DFT results

Formula & Space group & Method & Mean atomic volume of the structure optimised with a machine-learned potential and not with DFT [Å³ per atom] & Energy of formation ΔE$_{f}$ from a machine-learned interatomic potential at the geometry optimized with that potential rather than DFT [eV/atom] & MLP-predicted formation energy with respect to competing phases for a structure relaxed by the MLP only, without DFT [meV per atom] & measured \\
\hline
intermetallic LaCd$_{2}$ & I4/mmm, No. 139 & a learned potential, on a structure that the potential relaxed and DFT didn't & 25.96 & -0.275 & 119 & - \\
FeBO$_{3}$ & Cmcm, No. 63 & a learned potential, on a structure that the potential relaxed and DFT didn't & 9.27 & -2.181 & 53 & FeBO3 (R-3c): volume 8.95 Å³/atom (diffraction) \\
Li3Ru4Ge3 & R-3m & a learned potential, on a structure that the potential relaxed and DFT didn't & 12.96 & -0.221 & 60 & - \\
CsSnI$_{3}$ (cesium tin iodide) & Pnma, No. 62 & a learned potential, on a structure that the potential relaxed and DFT didn't & 44.47 & -1.001 & 69 & volume 43.59 Å³/atom (300 K, diffraction) \\
intermetallic Y$_{5}$Pb$_{4}$ & Cmmm, No. 65 & a learned potential, on a structure that the potential relaxed and DFT didn't & 30.16 & -0.551 & 187 & Y5Pb4 (Pnma): formation enthalpy -542.3 kJ/mol (direct isoperibol calorimetry) \\
Hf2Rh4GaSb & P4/mmm & a learned potential, on a structure that the potential relaxed and DFT didn't & 15.87 & -0.886 & 75 & - \\
Li3AlSiO5 & C2/m & a learned potential, on a structure that the potential relaxed and DFT didn't & 7.61 & -2.910 & 73 & Li3AlSiO5 (Pna21): volume 9.91 Å³/atom (296 K, diffraction) \\
intermetallic Ca$_{2}$PtAl$_{3}$ & P6/mmm, No. 191 & a learned potential, on a structure that the potential relaxed and DFT didn't & 21.91 & -0.496 & 180 & - \\
BeB2C2 & Pnma & a learned potential, on a structure that the potential relaxed and DFT didn't & 8.67 & -0.042 & 134 & - \\
Li$_{11}$N$_{4}$ (lithium nitride) & P-6m2, No. 187 & a learned potential, on a structure that the potential relaxed and DFT didn't & 11.72 & -0.364 & 75 & - \\
CaY$_{2}$ZrO$_{6}$ (calcium yttrium zirconium oxide) & R3, No. 146 & a learned potential, on a structure that the potential relaxed and DFT didn't & 13.82 & -3.779 & 50 & - \\
SrSb & R3m & a learned potential, on a structure that the potential relaxed and DFT didn't & 37.20 & -0.995 & 125 & - \\